Formula  Space group  Case  Functional  Remark  Result  experimental value
C2H10BN  P21/c  -  r2SCAN+rVV10  doubtful  hole effective mass (harmonic mean over directions) 2.731 mₑ  -
titanium tin platinum sulfide TiSnPt2S8  C2/m  uniaxial strain ε = +0.8% along [001]  r2SCAN  -  volume 21.2 Å^3/atom  -
rhombohedral CNi3  -  -  r2SCAN  -  mean density of states in a window of roughly ±0.2 eV centred on EF 0.621 states/eV per atom  -
Ta2Al3  I4/mmm  -  OFR2  -  mean density of states in a window of roughly ±0.2 eV centred on EF 0.779 states/eV per atom  -
Cu3In2  P-3m1  -  SG4  -  volume 16.4 Å^3/atom  -
BrLaO2Sn  Cm  -  MACE-MPA-0 (machine-learned potential)  -  isotropic aggregate VS 2.018 km/s; θD from elastic constants 242.1 K  -
iron titanium silicide FeTi2Si2  P4/mbm  (100)-plane biaxial strain: +1.5%  PET-OMat-S (machine-learned potential)  -  strain energy per atom 4.597 meV/atom; average in-plane stress (tensile positive) 3.389 GPa  -
HfLa2Pt4Sc2Zr  C222  [100]–[001] shear strain: +2.25%  r2SCAN  -  mean density of states in a window of roughly ±0.2 eV centred on EF 0.784 states/eV per atom; strain energy per atom 1.837 meV/atom; shear stress σs 1.124 GPa  -
SbSe3Te  P21/m  at 6 GPa  PBEsol+D3  -  mean density of states in a window of roughly ±0.2 eV centred on EF 0.170 states/eV per atom  -
zinc vanadium selenide ZnV2Se4  C2/m  -  PET-OMat-S (machine-learned potential)  -  lowest optical phonon frequency at Γ (imaginary shown as negative) 51.30 cm-1  -
zirconium titanium tin sulfide ZrTiSnS6  R3  (0001)-plane biaxial strain: -1%  mTASK  -  theoretical Eg (direct) 1.865 eV  -
Fe4CoNi15  P4/mmm  -  HSE06  -  mean density of states in a window of roughly ±0.4 eV centred on EF 0.212 states/eV per atom; spin polarization near EF -3.06 %; maximum local spin moment 3.545 μB  -
O4S3TeTi4  I4mm  -  r2SCAN+D3(BJ)  -  theoretical band gap Eg 0.47 eV  -
NbSe4Sn2Te2  P3m1  -  r2SCAN+D3(BJ)  doubtful: it includes the strain energy of another functional's geometry  ΔEf -0.26 eV per atom  -
corundum-type Mg4Ta2O9  P-3c1  +0.75% biaxial strain in the (0001) plane  r2SCAN  -  volume 10.9 Å^3/atom  unstrained Mg4Ta2O9 (P-3c1): volume = 10.82 Å³/atom (diffraction)
Li-Zr-Pd-In compound LiZrPdIn  P4/nmm  -  LAK  doubtful: it includes the strain energy of another functional's geometry  ΔEf -0.38 eV per atom  -
cubic Al3Ti  -  (001)-plane biaxial strain: -0.75%  rSCAN  -  mean density of states in a window of roughly ±0.2 eV centred on EF 0.546 states/eV per atom; mean Fermi velocity ⟨vF⟩ 5.412 10⁵ m/s; strain energy per atom 1.501 meV/atom; average in-plane stress (tensile positive) -1.864 GPa  -
iron cadmium silicide Fe6CdSi  R-3m  ferromagnetic order  rVV10  -  mean density of states in a window of roughly ±0.2 eV centred on EF 0.914 states/eV per atom; spin polarization near EF -36.19 %; maximum local spin moment 2.334 μB  -
lithium ruthenium lead oxide LiRuPb2O6  R3  -  PBEsol  doubtful: two programs disagree under PBEsol  maximum local spin moment 0.363 μB  -
chromium zirconium niobium nitride CrZrNbN3  I4mm  -  SevenNet-0 (machine-learned potential)  without LO-TO splitting  highest optical phonon frequency at Γ 510 cm-1  -
manganese mercury bromide MnHgBr2  C2/m  -  PBEsol  -  net magnetization 0.00 μB/atom  -
scandium niobium oxide ScNb2O6  P21/c  -  MACE-MPA-0 (machine-learned potential)  -  lowest optical phonon frequency at Γ (imaginary shown as negative) 67.88 cm-1  -
Au-Cu-In compound Au2CuIn4  R-3m  -  PET-OMat-S (machine-learned potential)  -  volume 22.9 Å^3/atom  -
W2CoPd2Si4  P3m1  -  RPA@r2SCAN  -  ΔEf 0.22 eV per atom  -
Ag-Cu compound Ag5Cu3  I4mm  uniaxial strain ε = -2% along [100]  PET-OMAD-S (machine-learned potential)  -  volume 14.6 Å^3/atom  -
TmMg3  Pm-3m  -  PBEsol  -  net magnetization 0.30 μB/atom  -
GeMg2SiSr2  P21/m  -  PET-OMAD-S (machine-learned potential)  -  ΔEf -0.50 eV per atom  -
C4H5NO4S  P-1  +4.5% biaxial strain in the (001) plane  rVV10  -  strain energy per atom 2.306 meV/atom; average in-plane stress (tensile positive) 0.805 GPa  -
B3GaN2P2  -  two-dimensional structure  LDA  doubtful  E_vac − E_CBM 3.86 eV  -
Hf-Mo-Pb compound Hf2MoPb  P4/mmm  -  r2SCAN  -  θD from elastic constants 234.8 K  -
chromium bismuth oxide CrBiO3  Pm-3m  -  PBEsol  not the ground state  volume 11.3 Å^3/atom  CrBiO3 (C2/c): volume = 11.79 Å³/atom (130 K, diffraction)
MnFeSi4  P4/mmm  -  PBEsol  -  net magnetization 0.05 μB/atom  -